| Crystal | Space group | Case | Method | Computed smallest direct gap [eV] | experiment |
|---|---|---|---|---|---|
| tetragonal CaTiO3 | I4/mcm | -0.75% uniaxial strain along [110] | CAM-B3LYP | 6.916 | unstrained CaTiO3 (orthorhombic perovskite, Pnma): smallest direct gap = 3.5 eV (Gamma-Gamma, approximate) |
| C16H12N8Se2 | P-1 | at 3 GPa | HSE06+D3 | 2.745 | - |
| C4H9NO4Te | Pc | - | r2SCAN+D4 | 3.626 | - |
| niobium(V) oxide | Pmma | +2% (001) biaxial strain, out-of-plane dimension fixed | HSE06 | 3.271 | unstrained Nb2O5 (orthorhombic, Pbam): band gap = 3.5 eV |
| MgZn5S4Se2 | P3m1 | pressure: 4 GPa | DD-r2SCANH | 3.420 | - |
| Ruddlesden-Popper strontium orthostannate | I4/mmm | -3% strain along [110], no Poisson relaxation | GGA-PBEsol | 3.508 | unstrained Sr2SnO4 (Cmce): optical gap = 4.6 eV (roughly, at an unstated temperature, by optical absorption) |
| KInBr3 | R3 | - | WC | 1.414 | - |
| KClF6 | R-3m | - | HSE06 | 4.568 | - |